First-principles data

PBEsol run on Ta, thin (001)-oriented layer, about 10 Å thick, with iron in place of the outermost tantalum finished: total magnetic moment per atom = 0.56 μ_B/atom
PW91 run on Co(001) surface in Fm-3m, film thickness 8.8 Å finished: total magnetic moment per atom = 1.72 μ_B/atom
PBE+D3(BJ) run on SbVN2Cl2 in R3m, two-dimensional (2D) nanosheet, number of layers: 1 finished: total magnetic moment per atom = 0.05 μ_B/atom
PBE+U run on rutile-type CoF2(001) surface, film thickness 6.4 Å finished: total magnetic moment per atom = 1.00 μ_B/atom
PBE run on CoAl, (110) film, about 10 Å thick, with Pt for the outermost Al finished: total magnetic moment per atom = 0.48 μ_B/atom
PBE run on FeB-type MnB(001) surface in Pnma, film thickness 8.2 Å finished: total magnetic moment per atom = 0.79 μ_B/atom
LDA run on CdI2-type VTe2, two-dimensional (2D) nanosheet, 5L finished: total magnetic moment per atom = 0.00 μ_B/atom
HSE03 run on Li2MgMn3O8 in R-3m finished: total magnetic moment per atom = 0.64 μ_B/atom [experimental value: Li2MgMn3O8 (P4332): net moment 0.643 μB/atom (roughly, at 1.8 K, by magnetisation measurements, on a polycrystal)]
PBEsol run on VNbSe4 in Cmmm finished: total magnetic moment per atom = 0.08 μ_B/atom
PBEsol run on Heusler Ni2MnSn(110) surface in Fm-3m, film thickness 4.2 Å finished: total magnetic moment per atom = 1.11 μ_B/atom
PBEsol run on Cu2Ti3CrS8 in R-3m finished: total magnetic moment per atom = 0.19 μ_B/atom
PBEsol run on RuCoGeSi, thin (100)-oriented layer, around 14 Å in thickness, indices relative to the ordered structure's axes finished: total magnetic moment per atom = 0.08 μ_B/atom
PBEsol run on Co8Si2VGe in Pm finished: total magnetic moment per atom = 0.19 μ_B/atom
PBE run on Ni2Cu3 in Immm finished: total magnetic moment per atom = 0.08 μ_B/atom
HSE06 run on NaNdS2 in R-3m finished: total magnetic moment per atom = 0.75 μ_B/atom
PBEsol run on MnZnF2Cl2 in Cmmm finished: total magnetic moment per atom = 0.83 μ_B/atom
LDA run on MnCo2Ni in Pmm2 finished: total magnetic moment per atom = 1.13 μ_B/atom
PBE run on MnZn(110) surface in Pm-3m, film thickness 8.3 Å finished: total magnetic moment per atom = 1.55 μ_B/atom
PBEsol run on TiCo(110) surface in Pm-3m, film thickness 12.5 Å (remark: doubtful) finished: total magnetic moment per atom = 0.10 μ_B/atom
PBEsol run on RhCo4 in Immm finished: total magnetic moment per atom = 1.45 μ_B/atom
PBE run on CoNiCu(11-20) surface in P3m1, film thickness 3.8 Å finished: total magnetic moment per atom = 0.85 μ_B/atom
PBEsol run on Ag, (111) film, about 9 Å thick, with Fe for the outermost Ag finished: total magnetic moment per atom = 1.52 μ_B/atom
PBE+D3(BJ) run on HfVSe4 in P2/m, two-dimensional (2D) nanosheet, number of layers: 1 finished: total magnetic moment per atom = 0.19 μ_B/atom
PBEsol run on MnFeCo5Pd in P4/mmm finished: total magnetic moment per atom = 1.34 μ_B/atom
WC run on CaCoNiAs2(100) surface in I-4m2, film thickness 6.0 Å (remark: doubtful) finished: total magnetic moment per atom = 0.00 μ_B/atom
r2SCAN run on CsCl-type GdCd in Pm-3m, (110) surface, 5.3 Å film finished: total magnetic moment per atom = 4.04 μ_B/atom
LDA (VWN) run on Cu3Au-type VPt3(111) surface, film thickness 13.6 Å finished: total magnetic moment per atom = 0.25 μ_B/atom
r2SCAN run on TiRuGe2O8 in Imm2 finished: total magnetic moment per atom = 0.17 μ_B/atom
PBEsol run on HfFe6Ge6(10-11) surface in P6/mmm, film thickness 7.5 Å (remark: not the ground state) finished: total magnetic moment per atom = 0.76 μ_B/atom
PBEsol run on MnNi2Al in Fm-3m, (110) surface, 4.0 Å film finished: total magnetic moment per atom = 1.11 μ_B/atom
PBE run on MnVO4 in P2_1/c finished: total magnetic moment per atom = 0.67 μ_B/atom
PBE run on NiAs2O6(11-20) surface in P-31m, film thickness 4.9 Å finished: total magnetic moment per atom = 0.22 μ_B/atom